{"compound": "CsCl-type FeAl", "system": "Pt_Al, 1 out of 16", "method": "HSE06 hybrid DFT", "remark": "doubtful: the cell isn't fully relaxed", "N(E) within ~0.4 eV of E_F [states/eV per atom]": 0.204, "spin polarization near E_F [%]": -8.21, "net spin magnetisation per cell [μB]": 41.18, "largest local magnetic moment (spin contribution) [μB]": 3.064}
{"compound": "tetragonal SrIrBN", "space_group": "P4/nmm", "method": "MACE-MPA-0 (machine-learned potential)", "cell volume per atom [Å^3/atom]": 14}
{"compound": "AuGaSe2", "space_group": "I-42m", "method": "r2SCAN-L", "remark": "doubtful: it includes the strain energy of another functional's geometry", "formation energy [eV atom⁻¹]": -0.4}
{"compound": "trigonal intermetallic WMoCu2Al8", "space_group": "P312", "system": "Mo_Cu^0 (next to 9 Al and 3 W), 36 atoms per supercell", "method": "HSE12s+SOC", "N(E) within ~0.4 eV of E_F [states/eV per atom]": 0.353}
{"compound": "tetragonal ordered Rb0.5Li0.5Cl", "space_group": "P4/nmm", "system": "(100) facet, film thickness 7.1 Å", "method": "WC", "computed smallest valence-to-conduction band gap at the same k-point [eV]": 4.541}
{"compound": "CaB2H8", "space_group": "P42/m", "method": "DFT (PBEsol)", "computed max. energy gap near E_F [eV]": 4.902, "computed HOMO-LUMO gap [eV]": 4.902}
{"compound": "YScAu2Ga2", "system": "(11-20) film, about 9 Å thick", "method": "r2SCAN meta-GGA", "N(E) within ~0.2 eV of E_F [states/eV per atom]": 0.501}
{"compound": "RuNi2Cu", "space_group": "P-6m2", "method": "DFT (PBEsol)", "cell volume per atom [Å^3/atom]": 12}
{"compound": "Sc2CuAgO4", "space_group": "P2/m", "method": "DFT (PBEsol)", "cell volume per atom [Å^3/atom]": 13}
{"compound": "tetragonal Sr4BiTe2Br", "space_group": "I4/mmm", "method": "DFT (PBEsol)", "C13 [GPa]": 9.74, "C33 [GPa]": 63.97, "C44 [GPa]": 12.90, "ν_H": 0.246, "polycrystalline longitudinal sound velocity [km/s]": 3.318, "isotropic aggregate V_S [km/s]": 1.926}
{"compound": "tetragonal praseodymium chromium oxide (PrCrO4)", "space_group": "I4_1/amd", "system": "(100) facet, film thickness 7.2 Å", "method": "DFT (PBEsol)", "magnetic moment per atom [μB per atom]": 0.5}
{"compound": "cubic intermetallic TiFeIrGa", "space_group": "F-43m", "system": "(110) facet, film thickness 10.5 Å", "method": "r2SCAN meta-GGA", "remark": "doubtful", "computed band gap [eV]": 0.0}
{"compound": "trigonal SnGeSi10", "space_group": "P3m1", "method": "PBE0", "remark": "doubtful", "computed max. energy gap near E_F [eV]": 1.135, "computed HOMO-LUMO gap [eV]": 1.135}
{"compound": "VPt3", "space_group": "Pm-3m", "method": "r2SCAN meta-GGA", "N(E) within ~0.4 eV of E_F [states/eV per atom]": 0.859, "spin polarization near E_F [%]": 61.01, "largest local magnetic moment (spin contribution) [μB]": 1.765, "expt.": "VPt3 (phase not stated): ordered moment 1 μB (for V, 1.7 K, atomically ordered)"}
{"compound": "ScFeAl2", "space_group": "P4/mmm", "system": "(110) surface, 8.3 Å film", "method": "HSE06 hybrid DFT", "computed band gap [eV]": 0.0}
{"compound": "monoclinic Pt3Si", "system": "(010) facet, film thickness 11.7 Å", "method": "HSE06 hybrid DFT", "remark": "doubtful: it includes the strain energy of another functional's geometry", "E_surf [J m⁻²]": 1.8}
{"compound": "trigonal intermetallic LuPdSn", "space_group": "P31m", "system": "V_Pd^0 (next to 3 Lu and 6 Sn), 27-atom cell, chemical potentials of the pure elements", "method": "r2SCAN+SOC", "remark": "doubtful: it includes the strain energy of another functional's geometry", "defect formation energy [eV]": 2.0}
{"compound": "Bi3InS6", "space_group": "Cmc21", "system": "Se substituting for S (site 1 of 4), 1 in 24", "method": "DD-r2SCANH", "computed max. energy gap near E_F [eV]": 2.141, "computed HOMO-LUMO gap [eV]": 2.141}
{"compound": "tetragonal uranium cobalt arsenide (UCoAs2)", "space_group": "P4/nmm", "method": "DFT (PBEsol)", "lattice parameter along the a axis [Å]": 3.912, "lattice constant c [Å]": 8.821, "expt.": "a = 3.962, c = 9.149 Å (diffraction)"}
{"compound": "hexagonal titanium aluminum nitride (Ti2AlN)", "space_group": "P6_3/mmc", "method": "HISS", "N(E) within ~0.4 eV of E_F [states/eV per atom]": 0.325}
{"compound": "orthorhombic HfSn2GeO8", "space_group": "Cmmm", "system": "V_Sn^0, 24 atoms per supercell", "method": "DFT (PBEsol)", "net spin magnetisation per cell [μB]": 4, "largest local magnetic moment (spin contribution) [μB]": 0.748}
{"compound": "cubic cobalt selenide (CoSe2)", "space_group": "Fd-3m", "system": "(001) facet, film thickness 7.2 Å", "method": "DFT (PBEsol)", "N(E) within ~0.2 eV of E_F [states/eV per atom]": 0.910}
{"compound": "La3Y5S8", "space_group": "R-3m", "method": "HISS", "N(E) within ~0.4 eV of E_F [states/eV per atom]": 0.394}
{"compound": "Hf4Cu4Ge2Si2Bi3Sb", "space_group": "Fmm2", "method": "DFT (PBEsol)", "N(E) within ~0.4 eV of E_F [states/eV per atom]": 0.281, "enthalpy of mixing ΔH_mix from the P-4m2 end members Hf2Cu2GeSiSb2 and Hf2Cu2GeSiBi2 [meV atom⁻¹]": 1.665}
{"compound": "tetragonal rhodium zinc silicide (Rh5Zn4Si)", "space_group": "P4/mmm", "system": "(110) facet, film thickness 6.2 Å", "method": "r2SCAN+SOC", "N(E) within ~0.2 eV of E_F [states/eV per atom]": 0.698}
{"compound": "tetragonal intermetallic LaYAuZn", "space_group": "P4mm", "system": "(110) facet, film thickness 7.7 Å", "method": "HSE06 hybrid DFT", "remark": "doubtful", "N(E) within ~0.2 eV of E_F [states/eV per atom]": 0.667}
{"compound": "cubic barium lanthanum oxide (BaLa2O4)", "space_group": "Fd-3m", "method": "vdW-DF-cx", "computed max. energy gap near E_F [eV]": 3.552, "computed HOMO-LUMO gap [eV]": 3.552}
{"compound": "monoclinic hafnium titanium gallium silicide (Hf3TiGa2Si4)", "space_group": "Cm", "method": "DFT (PBEsol)", "cell volume per atom [Å^3/atom]": 16}
{"compound": "CrRu3", "space_group": "Imm2", "system": "(100) surface, 6.7 Å film", "method": "r2SCAN meta-GGA", "remark": "doubtful", "magnetic moment per atom [μB per atom]": 0.3}
{"compound": "hexagonal intermetallic MgNi3", "space_group": "P6_3/mmc", "method": "HSE06 hybrid DFT", "computed band gap [eV]": 0.0}
{"compound": "tetragonal hafnium iron silicide (Hf4FeSi)", "space_group": "P4/mcc", "method": "SevenNet-l3i5 (machine-learned potential)", "remark": "without LO-TO splitting", "top zone-centre optical mode [cm⁻¹]": 294}
{"compound": "Ag4Al3", "space_group": "R3m", "system": "neutral Ag interstitial, 28-atom cell", "method": "HSE12s", "remark": "doubtful", "N(E) within ~0.4 eV of E_F [states/eV per atom]": 0.215}